First-principles data

| Crystal | Symmetry | Case | Method | Remark | Result | measured |
|---|---|---|---|---|---|---|
| Li$_{3}$Cl$_{2}$Br | #156 | Te atom occupying a Br lattice site (TeBr) (site 2 of 2), 1 in 8 | PET-OMat-S+D3(BJ) (machine-learned potential) | - | ΔE$_{sub}$ 3.5 eV | - |
| GaInS$_{3}$ | #8 | - | HSE06@PBE | - | calculated bandgap 1.9 eV | GaInS3 (P61): band gap 2.73 eV (imaging spectroscopic ellipsometry) |
| HfTi2Si3C6 | Cm | - | PET-MAD-S 1.6+D3(BJ) (machine-learned potential) | - | bulk elastic modulus 188 GPa | - |
| Fe3Ni2 | C2/m | (100) surface, 11.6 Å film | PBE | - | E$_{surf}$ 2.1 J m⁻² | - |
| In₂GaAlSb₃As | Pm | - | LDA | - | crystal density 5.420 g cm⁻³; mean distance to the closest neighbouring atom 2.610 Å; lattice parameter a 7.554 Å; lattice constant b 4.357 Å; lattice constant c 14.49 Å; conventional unit cell angle β 100.0 ° | - |
| (11$\bar{2}$0)-oriented layered hexagonal AlN surface | #194 | 5.0 Å film | r2SCAN+D3(BJ) | - | ionisation energy 5.2 eV | AlN (P63mc): ionisation energy 9.5 eV (air-exposed epitaxial film, unchanged after sputter and anneal, synchrotron ARUPS) |
| (10$\bar{1}$0)-oriented Mo$_{2}$Nb surface | #164 | 10.5 Å film | PET-MAD-S 1.6 (machine-learned potential) | doubtful: the cells may differ in a second way, such as a distortion that only some of them made, so their differences needn't come from the stated change | E$_{surf}$ 2.2 J m⁻² | - |
| (11$\bar{2}$0)-oriented GeSi$_{2}$C$_{2}$Sn surface | #156 | 3.5 Å film | PBE+D3(BJ) | doubtful: it includes the strain energy of another functional's geometry | E$_{surf}$ 0.9 J m⁻² | - |
| Pb2MgSeTe2 | P3m1 | neutral Se-on-Pb antisite (next to 3 Se and 3 Te), 24-atom cell | HSE06 | - | calculated largest gap near E$_{F}$ 0.635 eV; calculated highest occupied to lowest unoccupied eigenvalue gap 0.635 eV | - |
| InAlO$_{3}$ | #194 | - | optB88-vdW | - | calculated bandgap 2.4 eV | - |
| C | - | Si on a lattice site (SiC) in a sheet, under +3.2% of biaxial strain in its plane, 1 in 32 | PBE | - | calculated largest gap near E$_{F}$ 0.209 eV; calculated highest occupied to lowest unoccupied eigenvalue gap 0.209 eV | - |
| (110)-oriented HP3-SiS$_{2}$ surface | - | 7.6 Å film | HSE06 | - | electron affinity χ 4.1 eV | - |
| Rh$_{3}$Si$_{2}$ | #164 | - | r2SCAN+rVV10 | - | electronic density of states near the Fermi level (within about 0.4 eV) 0.219 states/eV per atom | - |
| (10$\bar{1}$0)-oriented 3R-RhCuO$_{2}$ surface | - | 3.5 Å film | PBEsol | - | mean distance to the closest neighbouring atom 1.823 Å; extent of the slab's atomic coordinates along the surface normal 2.956 Å; min. internuclear distance 1.781 Å | - |
| ZrSrAs$_{2}$ | #166 | neutral vacancy on the Sr sublattice (VSr), 28-atom cell, from the pure elements | LDA | doubtful: it includes the strain energy of another functional's geometry | ΔE$_{f}$ 4.5 eV | - |
| Bi2Sb2SeS3Te2 | Pm | - | PBE+D3(BJ) | - | energy relative to the composition-weighted average of BiSbSe$_{2}$Te and BiSbS$_{2}$Te in their P2/m forms -0.313 meV atom⁻¹ | - |
| (001)-oriented TiHf$_{2}$N$_{3}$ surface | #71 | 18.7 Å film | MACE-MPA-0 (machine-learned potential) | - | E$_{surf}$ 2.5 J m⁻² | - |
| Zn$_{3}$Cd$_{2}$MgO$_{6}$ | #8 | neutral Cd antisite on the Zn site (CdZn) (site 1 of 3), 36-atom cell, from the pure elements | PBE | - | ΔE$_{f}$ 1.0 eV | - |
| (100)-oriented AlCuH$_{4}$ surface | #65 | 5.9 Å film | PBE | - | E$_{surf}$ 0.7 J m⁻² | - |
| CdMgTe$_{2}$ | #156 | - | WC | - | calculated largest gap near E$_{F}$ 1.370 eV; calculated highest occupied to lowest unoccupied eigenvalue gap 1.370 eV | - |
| VO$_{2}$(R) | - | (001) surface plane, 5.4 Å film | WC | - | electronic density of states near the Fermi level (within about 0.2 eV) 0.699 states/eV per atom | - |
| GdZn | Pm-3m | (110) surface, 5.1 Å film | PBE | - | mean distance to the closest neighbouring atom 3.017 Å; extent of the slab's atomic coordinates along the surface normal 2.746 Å; min. internuclear distance 3.017 Å | - |
| (010)-oriented SnPbS$_{2}$ surface | #38 | 6.2 Å film | HSE06@PBE | doubtful | calculated minimum direct band gap 1.837 eV | - |
| (100)-oriented MoAs$_{2}$ surface | #12 | 15.8 Å film | PBE | doubtful: it includes the strain energy of another functional's geometry | E$_{surf}$ 1.1 J m⁻² | - |
| MoW$_{2}$GeSi$_{5}$ | #8 | neutral Ge antisite on the Si site (GeSi) (next to 1 Mo, 5 Si and 4 W), 27-atom cell | r2SCAN | - | electronic density of states near the Fermi level (within about 0.4 eV) 0.113 states/eV per atom | - |
| Pt$_{4}$P$_{7}$Sb | #146 | Sn atom occupying a P lattice site (SnP) (site 2 of 3), 7.14% Sn | PBE | - | calculated largest gap near E$_{F}$ 0.404 eV; calculated highest occupied to lowest unoccupied eigenvalue gap 0.000 eV | - |
| Zr$_{3}$HfN$_{4}$ | #44 | Cl atom occupying a N lattice site (ClN) (next to 2 Hf and 4 Zr), 25% Cl | PBEsol | - | electronic density of states near the Fermi level (within about 0.4 eV) 0.395 states/eV per atom | - |
| kesterite-type ZnCu$_{2}$GeTe$_{4}$ | - | Li atom occupying a Zn lattice site (LiZn), 1 in 5 | r2SCAN | - | lattice parameter a 6.017 Å; lattice constant c 12.00 Å; mean distance between the dopant and its 4 nearest neighbours 2.661 Å; ΔV$_{atom}$/V$_{atom}$ -0.207 % | - |
| SnGeS2 | Pmc21 | sheet, 4 layers | PBE | - | calculated minimum direct band gap 0.743 eV | - |
| (001)-oriented BiSeCl surface | #62 | 15.6 Å film | HSE06@PBE | - | calculated minimum direct band gap 2.389 eV | - |
| 1T-HfSe$_{2}$ | - | ultrathin sheet, 1 layer | LDA | - | formation energy from the elements -1.3 eV per atom | - |
| Ga$_{2}$Sc$_{2}$SiO$_{8}$ | #12 | neutral vacancy on the O sublattice (VO) (next to 3 Ga and 1 Sc), 39-atom cell | PBEsol | - | average outward movement of the atoms coordinating the defect site -0.089 Å; maximum atomic displacement in the host lattice 0.738 Å | - |